Computed values

When NbCo₂Ni (P4/mmm) is calculated with r²SCAN+rVV10, the mean density of states in a window of roughly ±0.2 eV centred on EF is 0.313 states/eV per atom, the mean carrier speed at the Fermi energy is 3.704 10⁵ m/s, the spin polarization P close to the Fermi level is -78.21 % and the maximum local spin moment is 0.640 μ_B. We ran HSE on K₂NaAgF₆ (Fm3̄m) (remark: doubtful: the cells may be in different spin or electronic states, so their differences needn't come from the stated change; without LO-TO splitting) and found that its highest Γ-point phonon frequency is 468 cm⁻¹. When Hf₅Ag (P4/mmm) is calculated with GGA-PBEsol, the ΔHf is -0.02 eV per atom. We ran EAM (force field) on TaPt6Al (P4/mmm) (remark: without LO-TO splitting) and found that its highest Γ-point phonon frequency is 261 cm⁻¹. When Pb2Ge2STe3 (R3m) is calculated with LDA, the wavenumber of the lowest-lying optical phonon at the Brillouin zone centre (negative if imaginary) is 38.52 cm⁻¹. We ran GGA-PBEsol on iron distannide (I4/mcm) (remark: not the ground state) and found that its mean density of states in a window of roughly ±0.4 eV centred on EF is 0.629 states/eV per atom, its spin polarization P close to the Fermi level is -32.49 % and its maximum local spin moment is 1.566 μ_B. In experiments on it, the ordered moment is 1.7 μB (for Fe, 5 K, magnetic structure in MAGNDATA). When Pd₃TeS₃Se₂ (Cm) is calculated with r²SCAN, the atomic volume is 19.7 Å³/atom. We ran SevenNet-0 (machine-learned potential) on CaY₂S₃O (Cm) and found that its ΔHf is -2.40 eV per atom. We ran CAM-B3LYP on BeAg₂I₄ (I4̄2m) and found that its computed band gap is 6.25 eV. When Hg₂SSe (P4̄m2) is calculated with HSE12, the atomic volume is 27.5 Å³/atom. We ran vdW-DF3-opt2 on Ta6Te3S (Amm2) and found that its ΔHf is -0.35 eV per atom. We ran GGA-PBEsol on Sn₃Ge₈Si (P3m1) (+6.75% shear strain between [11-20] and [0001]) (remark: without LO-TO splitting) and found that its highest Γ-point phonon frequency is 358 cm⁻¹. When AuGaSe₂ (P4₂/m) is calculated with r²SCAN, the atomic volume is 30.8 Å³/atom. We ran HSE12s on Zr₂SnS₅Se (P3m1) (at 1 GPa) and found that its computed direct gap Eg,dir is 1.895 eV. We ran GGA-PBEsol on CsMg₂Cd₂As₃ (P4mm) (remark: doubtful: two programs disagree under PBEsol) and found that its electron band mass is 0.26 m0. When In₂SnTeO₈ (Cmmm) (at 2 GPa) is calculated with HSE, the atomic volume is 12.2 Å³/atom. We ran MACE-MPA-0 (machine-learned potential) on SrPtO₃ (Imma) (+2% biaxial strain in the (100) plane) (remark: without LO-TO splitting) and found that its highest Γ-point phonon frequency is 502 cm⁻¹. We ran r²SCAN on TiVMo₂O₆ (R3) (+2.4% biaxial strain in the (0001) plane) and found that its a-axis length is 5.143 angstrom. We ran vdW-DF3-opt2 on LaYSeTe (R3m) and found that its ΔHf is -1.73 eV per atom. We ran HSE on SnPbSi₂O₈ (Cmmm) and found that its computed direct gap Eg,dir is 2.727 eV. When indium(III) antimonide (I4/m) is calculated with HSE, the mean density of states in a window of roughly ±0.2 eV centred on EF is 0.443 states/eV per atom. When Al₂HfO₅ (Cmcm) is calculated with GGA-PBEsol, the ε∞ (isotropic average) is 3.557 and the n∞ (orientational average) is 1.886. When HgMg₃S₃Te (R3m) is calculated with GGA-PBEsol, the ΔHf is -1.01 eV per atom. When CaZnTeO5 (C2/c) is calculated with r²SCAN (remark: doubtful), the hole effective mass (harmonic mean over directions) is 1.987 m0.